Calculated properties

According to PET-OMat-S (machine-learned potential), GaSc2In3N6 [P3m1] has a min. optical phonon freq. at Γ (imag. as negative) of 58.44 cm⁻¹. According to rVV10, 1T-HfS2 ([1-100], [11-20] shear strain component = +3%) has a strain energy of 3.581 meV per atom and a σ_shear of 1.688 GPa. According to PET-OMat-S+D3(BJ) (machine-learned potential), K2AgSb [Cmcm] (-0.75% axial strain in the [100] direction) has a cell volume per atom of 32.7 Å3/atom. When unstrained K2AgSb (C2221) is measured, the volume is 33.97 Å³/atom (diffraction). At the r²SCAN level, Ge (at a pressure of 3 GPa) (remark: without LO-TO splitting) shows a maximum zone-center phonon frequency (no LO-TO splitting) of 308 cm⁻¹. As measured, Ge (diamond cubic, Fd-3m) at ambient pressure has a highest zone-centre phonon of 300.5 cm⁻¹ (300 K, micro-Raman spectroscopy). According to r²SCAN, Mg6ZnO7 [R-3m] (at a pressure of 2 GPa) has a mean κ_lat (T = 300 K) of 19.46 W/(m·K), a κL (⊥ c, 300 K) of 23.24 W/(m·K), a c-axis phonon thermal conductivity κph at T = 300 K of 11.92 W/(m·K) and a lattice thermal conductivity (κxx + κyy + κzz)/3 at 300 K with one isotope per element of 20.83 W/(m·K). According to r2SCAN+D3(BJ), Fr2Ga2Sb2O [C2/m] has a mh* (harmonic average over directions) of 1.272 m_0. At the LDA level, AgIrS2 [R-3m] shows an effective mass of electrons of 0.29 m_0. At the HSE06+BSE level, LuSc3O6 [R3] (remark: doubtful) shows a binding energy Eb of the lowest-energy direct exciton of 0.750 eV, a lowest dipole-allowed exciton energy of 5.517 eV and a refractive index at 589 nm including excitonic effects of 2.129. According to HSE06, Cu6InSn [Fm-3m] (keeping the Ag6InSn lattice) has a D(E) averaged from about 0.2 eV below to about 0.2 eV above EF of 0.235 states/eV per atom. At the HSEsol level, Sr2AgMg [Amm2] shows a D(E) averaged from about 0.2 eV below to about 0.2 eV above EF of 0.651 states/eV per atom and a ⟨vF⟩ of 4.896 10⁵ m/s. According to PET-OMat-S (machine-learned potential), CdZn3O4 [R-3m] has a bulk modulus of 151 GPa. At the PBEsol level, La4Pt4SbP3 [Imm2] (on the lattice of La4Pt4SbAs3) shows a D(E) averaged from about 0.4 eV below to about 0.4 eV above EF of 0.406 states/eV per atom. At the SevenNet-l3i5 (machine-learned potential) level, Cs2NaP [P63/mmc] shows a bulk modulus of 16 GPa. At the HSE06 level, LaPtNiZn [R3m] shows a calculated bandgap energy of 0.00 eV. At the MACE-MPA-0 (machine-learned potential) level, Ti3GaC [Cmcm] shows a bulk modulus of 140 GPa. According to r2SCAN+rVV10, PbNb2O6 [C2/m] (+1.5% biaxial strain parallel to (001)) has a calculated smallest direct gap of 3.030 eV. According to PBEsol, LiCuAl2Se4 [I-4] has a cell volume per atom of 22.0 Å3/atom. According to SCAN, YTi2InC [P4/mmm] has a D(E) averaged from about 0.2 eV below to about 0.2 eV above EF of 0.838 states/eV per atom. At the LDA level, Sc4Cu3Ag [Im-3m] shows a shear sound speed (polycrystalline) of 2.621 km s⁻¹ and a Debye temperature from elastic constants of 342.8 K. According to PBEsol, CsRb2NbSe3Te [Cm] has an effective mass of electrons of 1.16 m_0. At the vdW-DF2 level, SnGe5Si2 [Cmm2] shows a cell volume per atom of 26.6 Å3/atom. At the PBEsol level, Cd2SnPbGe2P2As2 [P1] (+1.6% biaxial (100) strain at constant perpendicular cell length) (remark: without LO-TO splitting) shows a maximum zone-center phonon frequency (no LO-TO splitting) of 308 cm⁻¹. At the r2SCAN+D3(BJ) level, SrNa6F8 [R-3] (remark: doubtful) shows a mh* (harmonic average over directions) of 2.781 m_0. At the r²SCAN level, In5N2As2Sb [R3m] shows a min. optical phonon freq. at Γ (imag. as negative) of 25.37 cm⁻¹.